crystal; symmetry; system; functional; result; lab value
rock-salt CsF; Fm-3m; -; SCAN; "Hill-averaged Poisson ratio 0.319; speed of sound (longitudinal, polycrystalline) 3.026 km s⁻¹; v_t (polycrystal) 1.560 km s⁻¹; θ_D from the mean sound velocity 173.6 K"; Poisson's ratio = 0.323 (NaCl structure, polycrystal, 298 K, Voigt-Reuss-Hill average of single-crystal constants, from single-crystal elastic constants), Debye temperature = 245 K (from measurements near half the Debye temperature)
rock-salt ScP; Fm-3m; -; PBEsol; "Hill-averaged Poisson ratio 0.231; speed of sound (longitudinal, polycrystalline) 7.489 km s⁻¹; v_t (polycrystal) 4.428 km s⁻¹; θ_D from the mean sound velocity 555.9 K"; -
cubic BAs; F-43m; at 9 GPa; PBE; "Hill-averaged Poisson ratio 0.180; speed of sound (longitudinal, polycrystalline) 8.040 km s⁻¹; v_t (polycrystal) 5.021 km s⁻¹; θ_D from the mean sound velocity 697.7 K"; "BAs (cubic, F-43m) at ambient pressure: Poisson's ratio = 0.22; BAs (zincblende, F-43m) at ambient pressure: Debye temperature = 800 K"
Rh; -; -; PBEsol; "Hill-averaged Poisson ratio 0.248; speed of sound (longitudinal, polycrystalline) 6.523 km s⁻¹; v_t (polycrystal) 3.774 km s⁻¹; θ_D from the mean sound velocity 523.4 K"; Poisson's ratio = 0.27, longitudinal speed of sound = 6190 m/s, or 6.19 km/s (fcc, 293 K), transverse speed of sound = 3470 m/s, Debye temperature = 480 K (compiled low-temperature limit)
rock-salt CaTe; -; -; PBEsol; "Hill-averaged Poisson ratio 0.241; speed of sound (longitudinal, polycrystalline) 4.085 km s⁻¹; v_t (polycrystal) 2.385 km s⁻¹; θ_D from the mean sound velocity 250.0 K"; -
rock-salt TiC; Fm-3m; -; LDA; "Hill-averaged Poisson ratio 0.218; speed of sound (longitudinal, polycrystalline) 10.33 km s⁻¹; v_t (polycrystal) 6.204 km s⁻¹; θ_D from the mean sound velocity 957.8 K"; Poisson's ratio = 0.19, longitudinal speed of sound = 10.03 km/s (298 K), transverse speed of sound = 6.1 km/s (ceramic, 96% dense, pulse-echo ultrasonic), Debye temperature = 935 K (single crystal, 295 K, from elastic constants, ultrasonic coherent pulse/cw velocities along [110])
body-centered cubic V; -; -; PBEsol; "Hill-averaged Poisson ratio 0.416; speed of sound (longitudinal, polycrystalline) 6.122 km s⁻¹; v_t (polycrystal) 2.320 km s⁻¹; θ_D from the mean sound velocity 333.6 K"; Poisson's ratio = 0.365 (isotropic), longitudinal speed of sound = 6 km/s (bcc), transverse speed of sound = 2.8 km/s, Debye temperature = 382 K (from the low-temperature heat capacity)
rock-salt ScAs; Fm-3m; at 15 GPa; LDA; "Hill-averaged Poisson ratio 0.292; speed of sound (longitudinal, polycrystalline) 6.629 km s⁻¹; v_t (polycrystal) 3.595 km s⁻¹; θ_D from the mean sound velocity 463.9 K"; -
Ta3AlC (tantalum aluminum carbide); Pm-3m; -; rev-vdW-DF2; "Hill-averaged Poisson ratio 0.484; speed of sound (longitudinal, polycrystalline) 4.243 km s⁻¹; v_t (polycrystal) 0.757 km s⁻¹; θ_D from the mean sound velocity 103.1 K"; -
zinc-blende ZnO; -; at 6 GPa; PBE; "Hill-averaged Poisson ratio 0.393; speed of sound (longitudinal, polycrystalline) 5.968 km s⁻¹; v_t (polycrystal) 2.503 km s⁻¹; θ_D from the mean sound velocity 369.4 K"; "ZnO (P63mc) at ambient pressure: longitudinal speed of sound = 6.4 km/s (300 K); ZnO (hexagonal, P63mc) at ambient pressure: Poisson's ratio = 0.358 (293 K, polycrystal average from single-crystal data); ZnO (wurtzite, P63mc) at ambient pressure: transverse speed of sound = 2.833 km/s (single crystal, 293 K, Hill average from single-crystal constants, ultrasonic pulse), Debye temperature = 416 K (extrapolated to 0 K)"
rock-salt LiBr; -; -; PBE; "Hill-averaged Poisson ratio 0.241; speed of sound (longitudinal, polycrystalline) 3.708 km s⁻¹; v_t (polycrystal) 2.167 km s⁻¹; θ_D from the mean sound velocity 259.7 K"; Poisson's ratio = 0.267 (single crystal, 300 K), longitudinal speed of sound = 3.613 km/s (rock salt, 300 K, Hill average of single-crystal elastic constants, ultrasonic pulse), transverse speed of sound = 2.072 km/s (NaCl structure, polycrystal, derived from elastic constants and density, VRH average), Debye temperature = 249 K (NaCl structure, 298 K, from elastic constants)
beta-HgS; F-43m; -; PBEsol; "Hill-averaged Poisson ratio 0.382; speed of sound (longitudinal, polycrystalline) 3.266 km s⁻¹; v_t (polycrystal) 1.427 km s⁻¹; θ_D from the mean sound velocity 163.1 K"; "HgS (cinnabar, P3121): longitudinal speed of sound = 2.4 km/s, transverse speed of sound = 1.27 km/s; HgS (phase not stated): Debye temperature = 152 K (calorimetric, extrapolated to 0 K)"
inverse perovskite Sc3InC; -; -; LDA; "Hill-averaged Poisson ratio 0.180; speed of sound (longitudinal, polycrystalline) 6.927 km s⁻¹; v_t (polycrystal) 4.325 km s⁻¹; θ_D from the mean sound velocity 545.1 K"; -
Ge; -; at 6 GPa; PBEsol; "Hill-averaged Poisson ratio 0.265; speed of sound (longitudinal, polycrystalline) 5.400 km s⁻¹; v_t (polycrystal) 3.053 km s⁻¹; θ_D from the mean sound velocity 365.4 K"; "Ge (Fd-3m) at ambient pressure: longitudinal speed of sound = 5400 m/s, transverse speed of sound = 3.26 km/s; Ge (diamond cubic, Fd-3m) at ambient pressure: Poisson's ratio = 0.278 (125 to 375 K); Ge (diamond structure, Fd-3m) at ambient pressure: Debye temperature = 370 K (approximate value)"
rock-salt CaS; -; -; PBE; "Hill-averaged Poisson ratio 0.220; speed of sound (longitudinal, polycrystalline) 6.528 km s⁻¹; v_t (polycrystal) 3.913 km s⁻¹; θ_D from the mean sound velocity 451.4 K"; -
CdTe (cadmium telluride); -; -; PBEsol; "Hill-averaged Poisson ratio 0.347; speed of sound (longitudinal, polycrystalline) 3.213 km s⁻¹; v_t (polycrystal) 1.554 km s⁻¹; θ_D from the mean sound velocity 160.2 K"; Poisson's ratio = 0.41 (zincblende), longitudinal speed of sound = 3.08 km/s, transverse speed of sound = 1.7 km/s (zincblende, 300 K), Debye temperature = 160 K (calorimetric, limit T to 0 K)
cubic Laves phase LaNi2; -; -; PBEsol; "Hill-averaged Poisson ratio 0.363; speed of sound (longitudinal, polycrystalline) 4.260 km s⁻¹; v_t (polycrystal) 1.974 km s⁻¹; θ_D from the mean sound velocity 264.0 K"; -
B1 CaSe; -; -; PET-OMAD-S (machine-learned potential); "Hill-averaged Poisson ratio 0.224; speed of sound (longitudinal, polycrystalline) 4.819 km s⁻¹; v_t (polycrystal) 2.874 km s⁻¹; θ_D from the mean sound velocity 322.8 K"; -
rock-salt SrSe; Fm-3m; -2.4% uniaxial strain along [110]; PBEsol; "Hill-averaged Poisson ratio 0.241; speed of sound (longitudinal, polycrystalline) 4.311 km s⁻¹; v_t (polycrystal) 2.518 km s⁻¹; θ_D from the mean sound velocity 269.4 K"; -
zinc-blende GaSb; F-43m; at 2 GPa; PBEsol; "Hill-averaged Poisson ratio 0.275; speed of sound (longitudinal, polycrystalline) 4.261 km s⁻¹; v_t (polycrystal) 2.373 km s⁻¹; θ_D from the mean sound velocity 260.6 K"; GaSb (F-43m) at ambient pressure: Poisson's ratio = 0.248 (isotropic average of measured elastic constants), longitudinal speed of sound = 4.3 km/s, transverse speed of sound = 2.52 km/s, Debye temperature = 265 K
cubic BaSnO3; Pm-3m; at 20 GPa; PBE; "Hill-averaged Poisson ratio 0.276; speed of sound (longitudinal, polycrystalline) 7.090 km s⁻¹; v_t (polycrystal) 3.942 km s⁻¹; θ_D from the mean sound velocity 555.2 K"; "BaSnO3 (Pm-3m) at ambient pressure: Poisson's ratio = 0.221 (polycrystal, 95% dense, ultrasonic pulse-echo), longitudinal speed of sound = 6.373 km/s (polycrystal, 95% dense, ultrasonic pulse-echo); BaSnO3 (cubic perovskite, Pm-3m) at ambient pressure: transverse speed of sound = 3333 m/s, or 3.333 km/s; BaSnO3 (cubic, Pm-3m) at ambient pressure: Debye temperature = 497 K (single crystal, calorimetric)"
A15 V3Si; Pm-3n; -; PBEsol; "Hill-averaged Poisson ratio 0.421; speed of sound (longitudinal, polycrystalline) 6.527 km s⁻¹; v_t (polycrystal) 2.416 km s⁻¹; θ_D from the mean sound velocity 351.4 K"; Poisson's ratio = 0.298, longitudinal speed of sound = 7.12 km/s (by ultrasound), transverse speed of sound = 3.819 km/s (ultrasonic), Debye temperature = 530 K
intermetallic W2IrAg; Pmm2; -; r2SCAN; "Hill-averaged Poisson ratio 0.312; speed of sound (longitudinal, polycrystalline) 4.989 km s⁻¹; v_t (polycrystal) 2.608 km s⁻¹; θ_D from the mean sound velocity 349.4 K"; -
Na; Im-3m; -; PBE; Hill-averaged Poisson ratio 0.344; Poisson's ratio = 0.32 (polycrystal)